Computed values

hcp Zn
functional: PBEsol
DOS near EF (about ±0.2 eV): 0.205 states/eV per atom
⟨vF⟩: 13.54 10⁵ m/s
Tm: 669.2 K
measured: melting point = 693 K (CRC Handbook value)

ordered CuGa0.5Al0.5O2 [P-3m1], under biaxial strain of -1% in the (0001) plane
functional: PBEsol
me*: 0.54 m_e

In3Sb2As [I-4m2]
functional: r²SCAN+D4
bulk modulus: 49 GPa

Y3NiO6 [Cmc21]
functional: PBE+U
formation energy: -3.2 eV atom⁻¹

Zr4CoNi3Si4 [Pm]
functional: MACE-MPA-0 (machine-learned potential)
bulk modulus: 158 GPa

VF2 [P42/mnm]
functional: mBJ
total magnetic moment per atom: 1.0 μB per atom

WSeTe [P63mc]
functional: rev-vdW-DF2
volume: 23 Å³ per atom

CaCdF4 [R-3m], (10-10) plane strained biaxially by +2.25%, remaining dimensions unchanged
functional: PBE
⟨dNN⟩: 2.392 Å
minimum distance from F to its nearest neighbors: 2.388 Å
maximum first-shell F–neighbour separation r_max: 2.444 Å

HgZn5S5Te [P3m1]
functional: Stillinger-Weber (force field)
volume: 22 Å³ per atom

CaSeO4 [I41/a], lattice parameters set to CaMoO4 values
functional: r2SCAN
lowest ω_opt(Γ) (< 0 if imaginary): 147.3 cm^-1

HfZrSnS6, isolated sheet, in-plane εxx = εyy = -1.2%
functional: HSE06
calculated minimum direct band gap: 2.093 eV

chalcopyrite CdGeAs2 [I-42d]
functional: optB88-vdW
volume: 27 Å³ per atom

Pt5TlSi [P4/mmm], under biaxial strain of +2.25% in the (001) plane
functional: PBE+rVV10L
DOS near EF (about ±0.2 eV): 0.564 states/eV per atom

Al4SeS3 [Pm]
functional: PET-OMat-S (machine-learned potential)
volume: 25 Å³ per atom

Ti3Ta5C4 [P3m1], -0.5% axial strain in the [0001] direction
functional: PBEsol
volume: 13 Å³ per atom

γ-TiH [P42/mmc], under biaxial strain of -2.4% in the (001) plane
functional: PBEsol
remark: without LO-TO splitting
highest optical phonon frequency at Γ: 1510 cm^-1

PtPd2IrSi4 [Pm]
functional: LDA
calculated band gap: 0.0 eV

EuH2 [Pnma]
functional: SCAN
total magnetic moment per atom: 2.3 μB per atom

ordered InP0.5As0.5 [P-4m2], under 4 GPa
functional: PBEsol
volume: 26 Å³ per atom

NbMoN2 [P-3m1]
functional: PBEsol
lowest ω_opt(Γ) (< 0 if imaginary): 199.4 cm^-1

1T-NbSe2 [P-3m1]
functional: LDA
volume: 21 Å³ per atom
measured: NbSe2 (P-6m2): volume = 21.56 Å³/atom (diffraction)

Li2AgCl3 [Immm], under biaxial strain of +2.4% in the (100) plane
functional: MACE-MPA-0+D3(BJ) (machine-learned potential)
strain energy Es: 4.438 meV per atom
mean in-plane stress (negative in compression): 1.576 GPa

zinc-blende GaAs [F-43m], under biaxial strain of -2% in the (001) plane
functional: r²SCAN0
calculated minimum direct band gap: 1.922 eV
measured: unstrained GaAs (F-43m): band gap = 1.43 eV (bulk)

SiC [P3m1]
functional: r2SCAN
energy per atom referenced to the P63mc structure: 0.87 meV per atom